DFT results

Compound  Symmetry  System  Method  Remark  V/N [Å3/atom]  measured
CrB-type NiB  -  +0.75% uniaxial strain along [001]  PET-MAD-S 1.6 (machine-learned potential)  -  7.9  unstrained NiB (Cmcm): volume 8.02 Å³/atom (diffraction)
rhombohedral CoPt2NiSi2  R3m  at 10 GPa  SevenNet-0 (machine-learned potential)  doubtful: it relaxed to a cell whose proportions differ from the given one's by over 8%  13.2  -